Simulation summary

NaAlO(CO3) (P-6) | HSE06 | calculated VBM–CBM gap: 6.39 eV
AlCr2VO6 (R3) | r2SCAN+U | modulus of elasticity in shear: 104 GPa | tensile modulus: 272 GPa
Ca2BN2F (Immm) | r2SCAN | average volume per atom: 13.7 Å^3/atom; vs lab value: Ca2BN2F (Pnma): volume = 13.91 Å³/atom (diffraction)
Rh2Sb3 (P63/mmc) | PBE | density ρ: 8.81 g/cm³ | formation energy ΔE_cp relative to the most competing phases: 139 meV atom⁻¹ | cohesive energy E_c: 4.22 eV/atom | electronic density of states at the Fermi level N(E_F): 0.48 per eV per atom
LiNiCrO3 (C2/m), double counting: following, kelvin: 600 | PBEsol+DMFT at 600 K | DMFT magnetic-ion character of the band-edge states (lesser of the two edge values, 0 if there is no gap or a broad band defines it): 60 % | average long-lived magnetic moment of the Cr atoms from DMFT: 2.9 μ_B
Cs2LiFeF6 (P-3m1) | r2SCAN+U (remark: the magnetic order is undecided) | net magnetization: 0.00 μ_B/atom
Li3Be2O2F3 (P-3m1) | r2SCAN | heat of formation: -3.05 eV/atom
AlB2-type CaB2 | PBE | density ρ: 2.80 g/cm³ | cohesive energy E_c: 4.94 eV/atom | electronic density of states at the Fermi level N(E_F): 0.32 per eV per atom
brownmillerite-type Ca2Cr2O5 | r2SCAN+U | density ρ: 3.98 g/cm³ | formation energy ΔE_cp relative to the most competing phases: 149 meV atom⁻¹
Sr3TeS2 (P63/mmc) | r2SCAN | density ρ: 4.09 g/cm³ | cohesive energy E_c: 4.53 eV/atom
Cs2BiOF3 (Pmc21) | r2SCAN | density ρ: 5.60 g/cm³ | formation energy ΔE_cp relative to the most competing phases: 79 meV atom⁻¹ | cohesive energy E_c: 3.70 eV/atom
Ba3Hf2O7 (I4/mmm) | HSE06 | heat of formation: -3.33 eV/atom
CsCr6O12 (I4/m) | r2SCAN+U | average volume per atom: 11.4 Å^3/atom
Hf2Pd2Sn (P4/mbm) | r2SCAN | density ρ: 12.07 g/cm³ | formation energy ΔE_cp relative to the most competing phases: 66 meV atom⁻¹ | cohesive energy E_c: 5.51 eV/atom | electronic density of states at the Fermi level N(E_F): 0.41 per eV per atom
Na2PdC2 (Fddd) | r2SCAN+rVV10 | average volume per atom: 17.8 Å^3/atom
Be3As2 (I-42d) | diffusion Monte Carlo on cohesion (with LDA's fixed nodes) | DMC cohesive energy: 3.31 eV/atom
Lu2SnTe4 (C2/m) | r2SCAN+rVV10 | average volume per atom: 33.3 Å^3/atom
NaMnBr4 (Fdd2) | r2SCAN+U | average volume per atom: 29.2 Å^3/atom
NO2Br (Pmmn) | HSE06 | calculated VBM–CBM gap: 3.46 eV
TmScO3 (R32) | HSE06 (remark: 4f levels left out) | calculated VBM–CBM gap: 6.30 eV
MnMo2O7 (R-3) | r2SCAN | highest magnetic moment on any atom: 4.08 μ_B | saturation magnetisation μ_0M_s: 0.00 T | lowest energy among non-FM spin configurations, referenced to FM: -10 meV per magnetic atom
LiTl3Sb4O12 (P3) | r2SCAN | average volume per atom: 17.5 Å^3/atom
La3FeO6 (Cmc21) | r2SCAN+U | highest magnetic moment on any atom: 3.74 μ_B | saturation magnetisation μ_0M_s: 0.37 T | lowest energy among non-FM spin configurations, referenced to FM: 1 meV per magnetic atom
SrCo2ThO6 (P1) | r2SCAN | average volume per atom: 11.3 Å^3/atom
CeSc4Al5 (R-3m) | r2SCAN | density ρ: 3.70 g/cm³ | formation energy ΔE_cp relative to the most competing phases: 39 meV atom⁻¹ | cohesive energy E_c: 4.22 eV/atom | electronic density of states at the Fermi level N(E_F): 0.38 per eV per atom
CsRbO (R-3m) | vdW-DF3-opt2 | calculated VBM–CBM gap: 1.00 eV
Ba3Fe4MoO12 (R3) | r2SCAN+U | density ρ: 4.61 g/cm³ | formation energy ΔE_cp relative to the most competing phases: 42 meV atom⁻¹
SmAsS (Pnma) | r2SCAN+rVV10 | average volume per atom: 21.6 Å^3/atom; vs lab value: volume = 21.47 Å³/atom (diffraction)
BePdBr4 (C2/c) | HSE06+D3 | net magnetization: 0.00 μ_B/atom
CaAlBO4 (Pnma) | G0W0 with the Bethe-Salpeter equation (from r2SCAN) (remark: estimated for the indirect exciton, with the direct one at 7.72 eV) | calculated E_g^opt (G0W0+BSE): 7.43 eV
AcCl2F (P63/mmc) | r2SCAN | net magnetization: 0.00 μ_B/atom
BiCuSCl2 (Cmcm) | r2SCAN+D4 | heat of formation: -0.77 eV/atom